In experiments on unstrained WZnBa2O6 (Fm-3m), the volume is 13.37 Å³/atom (diffraction). With PBEsol, we obtain for WZnBa2O6 (Fm-3m) (uniaxial [110] strain of -2.4%) a volume of 13 Å^3/atom.
Experiment gives ZnSiO3 (C2/c) a volume of 11.05 Å³/atom (diffraction). With PBE, we obtain for ilmenite-type ZnSiO3 a volume of 9 Å^3/atom.
Calculations on Pb2SnSe3 (P-3m1) with PBE yield a volume of 29 Å^3/atom.
Calculations on Ti2HfBa3O9 (Pmm2) (uniaxial [010] strain of +1.6%) with PBE yield a volume of 14 Å^3/atom.
Calculations on B2 RhAl (Pm-3m) with revPBE yield a volume of 14 Å^3/atom.
With SevenNet-l3i5 (machine-learned potential), we obtain for NiRuGdSi2 (I-4m2) a volume of 16 Å^3/atom.
Calculations on TiSi (Cmmm) (+3% (001) biaxial strain) with LDA yield a volume of 14 Å^3/atom.
When CaBe2Ge2 (P4/nmm) is measured, the volume is 16.03 Å³/atom (diffraction). Calculations on CaBe2Ge2 (P4/nmm) with PET-OMAD-S (machine-learned potential) yield a volume of 16 Å^3/atom.
With PBEsol, we obtain for Al2Cu4AgNi (R3m) (uniaxial [11-20] strain of +1.6%) a volume of 13 Å^3/atom.
Calculations on Ag2PbSnS4 (C2/m) with PBE yield a volume of 21 Å^3/atom.
Calculations on PbSi3C2Ge2 (P3m1) with GFN1-xTB (tight binding) yield a volume of 17 Å^3/atom.
Calculations on VZr4N5 (R-3m) with PET-OMat-S (machine-learned potential) yield a volume of 12 Å^3/atom.
Calculations on ordered InP0.5As0.5 (P-4m2) with PBE yield a volume of 28 Å^3/atom.
Calculations on Al2InB3N6 (P-6m2) with rVV10 yield a volume of 14 Å^3/atom.
With r²SCAN, we obtain for ordered Ti0.5Zr0.5O2 (R-3m) (5 GPa) a volume of 10 Å^3/atom.
With r²SCAN, we obtain for half-Heusler YPdBi (F-43m) (+3% uniaxial strain along [110]) a volume of 25 Å^3/atom.
With PET-OMat-S (machine-learned potential), we obtain for CoRu3 (Imm2) (uniaxial [010] strain of -1.5%) a volume of 13 Å^3/atom.
As measured, TiPbO3 (P4mm) has a volume of 12.62 Å³/atom (298 K, diffraction). With PBEsol, we obtain for cubic TiPbO3 (Pm-3m) (optimized from Pm-3m input geometry) a volume of 12 Å^3/atom.
In the lab, HfN (Fm-3m) shows a volume of 11.53 Å³/atom (diffraction). Calculations on rock-salt HfN (Fm-3m) with MACE-MPA-0 (machine-learned potential) yield a volume of 12 Å^3/atom.
With PBEsol, we obtain for TaWGe2Si2 (P4mm) a volume of 15 Å^3/atom.
With CHGNet 0.3.0 (machine-learned potential), we obtain for NbTaRb2O6 (Pmm2) (5 GPa) a volume of 13 Å^3/atom.
Calculations on BiLiO3 (R-3c) (2 GPa) with PBEsol yield a volume of 12 Å^3/atom.
With PBE+U, we obtain for Mn3Li10F16 (R-3m) a volume of 10 Å^3/atom.
Experiment gives PdSi (Pnma) at ambient pressure a volume of 14.51 Å³/atom (diffraction). Calculations on PdSi (Fm-3m) (1.5 GPa) with PET-OMat-S (machine-learned potential) yield a volume of 16 Å^3/atom.
Calculations on AlY2Sc2N5 (R3m) (+0.75% (0001) biaxial strain) with PBEsol yield a volume of 12 Å^3/atom.
Experiment gives Ni (Fm-3m) a volume of 10.94 Å³/atom (diffraction). With PBE, we obtain for Ni a volume of 11 Å^3/atom.
Calculations on Ni2PtFe (Pmm2) with EAM (force field) yield a volume of 12 Å^3/atom.
With LDA, we obtain for InBN2 (C2/m) a volume of 11 Å^3/atom.
With PBEsol, we obtain for Ga2Zn2Ca (P4/nmm) a volume of 19 Å^3/atom.
Calculations on ordered CoGa0.5Al0.5 (P4/mmm) with AM05 yield a volume of 11 Å^3/atom.
Calculations on Ge2Sn2S3Se (Pm) (6 GPa) with PBEsol yield a volume of 20 Å^3/atom.
Experimentally, Ag2F (P-3m1) has a volume of 14.56 Å³/atom (diffraction). Calculations on silver subfluoride (Ag2F) with r²SCAN yield a volume of 15 Å^3/atom.